Computed values

Measurements on Ga2O3 (α (corundum), R-3c) at ambient pressure find a smallest direct gap of 5.3 eV. When α-Ga2O3 (at 3 GPa) is calculated with DFT-PBE, the calculated direct band gap is 2.833 eV.

Experiment gives GaPtMn (P63/mmc) a net moment of 1.1 μB/atom (saturated by a field of about 0.5 T along c, from 2 to 50 K, by magnetometry, on a single crystal). When GaPtMn in P63/mmc (biaxially strained by -2.4% in the (0001) plane, cell otherwise fixed) is calculated with TPSS, the net magnetic moment μ is 1.1 μB/atom.

When Al2PAs in R3m is calculated with r2SCAN+D3(BJ), the ΔH_f is -0.7 eV atom⁻¹.

We ran PET-MAD-S 1.6 (machine-learned potential) on an ultrathin sheet of Zr2N2ClBr and found that its ΔH_f is -2.1 eV atom⁻¹.

We ran DFT (r2SCAN) on SnPb2C3 in Imm2 (remark: doubtful: it includes the strain energy of another functional's geometry) and found that its ΔH_f is 1.1 eV atom⁻¹.

When Ti3ZrO8 in Cmmm is calculated with rigid-ion Morse (force field), the bulk modulus B_0 is 234 GPa.

We ran DFT-PBEsol on Se in Pbam (remark: doubtful) and found that its mean density of states in a window of roughly ±0.2 eV centred on E_F is 0.502 states/eV per atom and its average v_F is 10.73 10⁵ m/s.

We ran DFT-PBEsol on Ag2GeO3 in Cmc21 (remark: doubtful) and found that its mean density of states in a window of roughly ±0.4 eV centred on E_F is 0.068 states/eV per atom.

We ran DFT-PBE on AlZr6SiC4 in P-6m2 and found that its V/N is 16 Å^3/atom.

When SnS2O6 in Pa-3 is calculated with DFT-PBE, the V/N is 15 Å^3/atom.

In experiments on SnNb2O6 (C2/c) at ambient pressure, the optical gap is 2.3 eV (powder, diffuse reflectance). We ran DFT (r2SCAN) on SnNb2O6 in P-3m1 (at 6 GPa) and found that its calculated bandgap energy is 0.9 eV.

We ran SCAN on HfNiO3 in R-3 (FM state) and found that its net magnetic moment μ is 0.4 μB/atom.